r²SCAN+rVV10 run on (110) TiNi4Al5 surface in P4/mmm, 4.0 Å thick film finished: work function = 4.67 eV
LDA run on Hf3S2SeTe3 in P31m, two-dimensional crystal, 2L (remark: doubtful) finished: work function = 4.97 eV
LDA run on (100) Sc6CN2 surface in C2/m, 13.7 Å thick film finished: work function = 2.98 eV
r2SCAN run on (100) Hf8Sn surface in I4/mmm, 9.5 Å thick film finished: work function = 3.54 eV
MS-B86bl run on AuSb2S2 in P2_1/m, two-dimensional crystal, 1 monolayer finished: work function = 5.27 eV
HSE06 run on (110) Ti2NiAu surface in P4mm, 4.5 Å thick film finished: work function = 4.10 eV
HSE12s run on Nb2NiGe2 in C2/m, (100) surface, 4.3 Å film finished: work function = 4.30 eV
LDA run on (110) MnP-type IrSi surface, 9.8 Å thick film finished: work function = 4.93 eV; vs observed: IrSi (Pnma): work function 5.08 eV (photoemission in UHV)